Calculated properties

In the lab, Cl4Cs2Pd (P4/mmm) shows a density of 3.39 g/cm³ (tetragonal). Calculations on Cl$_{4}$Cs$_{2}$Pd (#123) with r²SCAN+rVV10 yield a density of 3.39 g cm⁻³, an energy relative to competing phases of 1 meV per atom and a cohesion energy of 3.30 eV/atom.

With r²SCAN+rVV10, we obtain for IrSn$_{2}$ (#225) a formation energy per atom of -0.32 eV/atom.

Calculations on I$_{5}$Rb (#9) (spin-unpolarized) with r²SCAN+rVV10 yield a density of 4.31 g cm⁻³ and a cohesion energy of 1.91 eV/atom.

Calculations on AlAsO$_{6}$Sr$_{2}$ (#225) with r²SCAN+rVV10 yield a formation energy per atom of -2.77 eV/atom.

With r²SCAN ΔSCF with a full core hole, we obtain for a surface with H$_{3}$CO–Si(NH)–O–Si(O)–OCH$_{3}$ dimers, strained by +2% a core-level shift (CLS) of N 1s of -1.54 eV and a Si 2p binding energy shift of the right atom of 2.16 eV.

Calculations on ordered Ni$_{2}$Ge$_{0.5}$Si$_{0.5}$ (#174) with DFT-r2SCAN yield a net spin moment of 0.00 μB per atom.

Calculations on HfMg$_{2}$Nb$_{6}$O$_{11}$ (#164) with DFT-r2SCAN yield a density of 6.58 g cm⁻³, an energy relative to competing phases of 55 meV per atom, a cohesion energy of 6.66 eV/atom and a Fermi-level density of states of 0.01 per eV per atom.

With r²SCAN+D4, we obtain for PtTe$_{5}$ (#12) a volume per atom of 28.9 Å³ per atom.

With r²SCAN+rVV10, we obtain for AcHRbSb (#129) a formation energy per atom of -0.77 eV/atom.

Calculations on Ho3SnC (Pm-3m) with DFT-PBEsol yield a formation energy per atom of -0.70 eV/atom.

With our DFT code (PBEsol), we obtain for SiO2: α-quartz with 1 C and 2 H added, in charge state +2, structure 45d7b2 an energy relative to the initial configuration of -4.75 eV.

With HSE (33% exact exchange) defect energies in mass action, we obtain for ZnTe–CdTe alloy (10% CdTe) doped with As to 10^18.2 cm⁻³ and grown at 800 °C at anion share 0.4 (remark: in holes, at the solubility limit) a base-10 logarithm of the doping limit per cm³ of 19.06.

Calculations on HfLuMgN$_{3}$ (#44) with DFT-r2SCAN yield a formation energy per atom of -1.78 eV/atom.

Calculations on NbSiY (#139) with DFT-r2SCAN yield a volume per atom of 20.7 Å³ per atom.

With DFT-r2SCAN, we obtain for HMgNi$_{4}$Y$_{4}$ (#44) (spin-unpolarized) a volume per atom of 18.7 Å³ per atom.

Calculations on RhAl (B$_{2}$) evaluated at 0.35 on the Al-richness scale with our DFT code (PBE, five facets) yield a fractional area of the dominant facet family of 93.9 %, an avg. workfunction of 4.80 eV and a scatter in the work function φ of 154 meV.

With VASP (PBEsol), we obtain for Ge:Al ([Al] = 10^19.95 cm⁻³) grown at 700 °C (remark: an upper limit) a common logarithm of the compensating charge per cubic centimetre of 12.

With DD-r²SCANH with spin-orbit coupling, we obtain for double perovskite Cs$_{2}$F$_{6}$InNa a calculated energy gap of 11.05 eV.

With optB86b-vdW, we obtain for ordered Ga$_{0.5}$Al$_{1.5}$PSe (#160) a density of 3.37 g cm⁻³ and an energy relative to competing phases of 35 meV per atom.

With DFT-r2SCAN, we obtain for tetragonal γ-AlLiO$_{2}$ a calculated energy gap of 5.50 eV.

Calculations on MeSiH(NHiPr)(azetidin-1-yl) at 150 °C with B3LYP-D3(BJ) yield an E$_{TS}$(oxide) of 0.01 eV and a reaction energy on the oxide surface of -0.77 eV.

Experiment gives Cs2S4Zn3 (Cs2Mn3S4 type, Ibam) a density of 4.22 g/cm³ (directly measured density). Calculations on Cs$_{2}$S$_{4}$Zn$_{3}$ (#21) with r²SCAN+rVV10 yield a density of 4.37 g cm⁻³, an energy relative to competing phases of 37 meV per atom and a cohesion energy of 3.24 eV/atom.

In the lab, Ca2Si (Pnma) shows a formation enthalpy of -168 kJ/mol (powder, 298 K, Knudsen effusion mass spectrometry and microbalance). Calculations on orthorhombic Ca$_{2}$Si with DFT-r2SCAN yield a formation energy per atom of -0.55 eV/atom.

With a hybrid's calculation of manganese's light (HSE06 ΔSCF on r²SCAN+U's structure, scaled to measurement), we obtain for Cl$_{4}$SrZn (#88) an emission energy E$_{em}$ of Mn²⁺ of 2.29 eV.